DFT-PBEsol run on ordered SrZr0.5Ti0.5O3 (P4/mmm, #123), superlattice with 1/1 periodicity finished: mass per unit volume = 5.240 g/cm^3, mean nearest-neighbour (NN) spacing = 2.132 angstrom, a-axis lattice constant = 4.032 angstrom, cell length c = 7.997 angstrom, average distance from Ti to its 6 nearest neighbors = 1.979 angstrom, average distance from Zr to its 6 nearest neighbors = 2.042 angstrom
PW91 run on SnBiSbTe4, ultrathin sheet, bilayer, parallel stacking, Te over Sb finished: calculated energy gap = 0.6 eV
DFT-r2SCAN run on NaNbO3 (Amm2) (remark: doubtful) finished: hole effective mass m_h* harmonically averaged over directions = 1.585 m_0
DFT-HSE06 run on STO (SrTiO3) (P4mm, #99) finished: calculated energy gap = 3.3 eV [observed: SrTiO3 (perovskite, Pm-3m): band gap 3.25 eV (ellipsometry)]
PBE+D3(BJ) run on MoSeTe, ultrathin sheet finished: formation enthalpy = -0.3 eV/atom
DFT-HSE06 run on indium monotelluride (InTe), ultrathin sheet, bilayer, 180° twist, Te above a hollow site finished: conduction band minimum below the vacuum level = 3.8 eV
BLYP run on ZnAlPS (R3m) finished: volume = 22 A^3/atom
Stillinger-Weber (force field) run on Cd3SSeTe (Cm, #8) finished: K_0 = 51 GPa